Computed values

Crystal  Symmetry  System  Method  Computed lowest direct bandgap [eV]  observed
trigonal ordered WS0.25Se1.75  P3m1, no. 156  -  PBE+D3(BJ)  1.109  -
CuCo4AlSe8  F-43m  -0.5% uniaxial strain along [111]  PBE  0.381  -
rhombohedral YSb3Te6  R3m, no. 160  -  LDA  0.309  -
cubic LuNiP  F-43m, no. 216  -  PBE0  2.227  -
cubic ordered Cd2Sn0.5Si0.5O4  F-43m, no. 216  -  HSE06@PBE  2.119  -
monoclinic K2SnCl6  -  +0.8% biaxial strain parallel to (010)  PBEsol  2.878  -
monoclinic ordered InGa0.5Al0.5O3  Cm, no. 8  [010] axis strained uniaxially by -3%  HSE06@PBE  3.185  -
YSc2InN4  I-4m2  +2.4% biaxial strain in the (110) plane  PBEsol  0.553  -
trigonal SnSSe  P3m1, no. 156  +1.6% biaxial (0001) strain at constant perpendicular cell length  PBEsol+D3  0.780  -
tetragonal ordered PbHf0.5Ti0.5O3  P4mm, no. 99  space group Cm before optimization  HSE06  4.075  -
cubic KSrHfBiO6  F-43m, no. 216  -  LDA  1.575  -
monoclinic ordered Zr0.25Ti0.75O2  C2/m, no. 12  under 6 GPa pressure  GFN1-xTB (tight binding)  1.506  -
monoclinic ScSb3Se3Te3  Cm, no. 8  under 3 GPa pressure  HSE06  0.908  -
monoclinic ordered Hf0.75Zr0.25S2  C2/m, no. 12  +1.6% [001] uniaxial strain, lateral dimensions fixed  PBE+D3(BJ)  0.794  -
α-B  R-3m  +3% uniaxial strain along [1-100]  LDA  1.974  B (amorphous): smallest direct gap = 2.08 eV (298 K, onset of direct absorption, tentative assignment, 0.37 um film, optical absorption)
GaAl2As3  P3m1  +1.5% biaxial strain in the (0001) plane  HSE06@PBE  1.548  -
LaLuO3  P3m1  +0.75% biaxial strain in the (0001) plane  PBE  4.360  LaLuO3 (Pnma): optical gap = 5.6 eV (at an unstated temperature, on a single crystal)
InGa2P3  P3m1  +1.5% biaxial strain in the (0001) plane, other dimensions held  PBEsol  0.797  -
InSe  -  isolated sheet, +1% in-plane biaxial strain  LDA  1.165  -
monoclinic YScNb2O8  P2, no. 3  -0.75% biaxial strain parallel to (001)  PBEsol  3.501  -
LaPb2NbO6  Amm2  +1.5% biaxial strain in the (001) plane, other dimensions held  HSE06@PBE  4.349  -
rhombohedral ordered In0.5Ga1.5O3  R3, no. 146  [0001] axis strained uniaxially by -1.5%  GLLB-SC  4.402  In0.5Ga1.5O3 (alloy, monoclinic beta-Ga2O3 type (dominant), C2/m): band gap = 4.55 eV (film)
Sn3SiO8  Immm  -  PBE  1.478  -
LaTaO4  P-4m2  -  optB88-vdW  2.680  -